Computed values

* TaNb2C3 [P-3m1]: PBEsol bulk resistivity at room temperature 19.0 μΩ-cm
* InBN2 [P-4m2], +0.5% biaxial strain in the (110) plane: PBEsol εzz (z normal to the (110) plane) -0.521 %
* inverse perovskite Sc3InN: PBEsol mass density 5.086 g/cm^3, ⟨dNN⟩ 2.391 Å, unit-cell parameter a 4.416 Å, mean distance d_avg of the 2 nearest atoms from the Sc site 2.208 Å [expt.: a = 4.45 Å (powder)]
* Ti2NbCN2 [P3m1]: r2SCAN bulk resistivity at room temperature 31.7 μΩ-cm
* Ru2CuNi [P3m1]: r2SCAN average volume per atom 12.5 Å³ per atom
* sphalerite-type cadmium telluride, +3% biaxial strain in the (001) plane: LDA computed minimum vertical band gap 0.441 eV [expt.: unstrained CdTe (F-43m): band gap 1.56 eV (bulk)]
* antifluorite lithium oxide, at 2.5 GPa: LDA computed band-gap energy 4.90 eV [expt.: Li2O (Fm-3m) at ambient pressure: band gap 8.0 eV]
* rhombohedral Sb [R-3m], at 1 GPa: PET-MAD-S 1.6 (machine-learned potential) average volume per atom 30.8 Å³ per atom [expt.: Sb (R-3m) at ambient pressure: volume 30.20 Å³/atom (diffraction)]
* Ti3NbN4 [Pm-3m]: r2SCAN average volume per atom 9.8 Å³ per atom
* NaAg2 [Fd-3m]: r2SCAN frequency of the lowest Γ-point optical mode (negative values denote imaginary frequencies) 61.34 cm^-1, electron-phonon coupling constant λ 0.212, electron mean free path at room temperature 23.58 nm
* CsCl-type ruthenium monosilicide, -0.75% uniaxial strain along [110]: PBE frequency of the lowest Γ-point optical mode (negative values denote imaginary frequencies) 206.4 cm^-1
* YScN2 [P3m1]: PBEsol average electron effective mass 0.68 m_e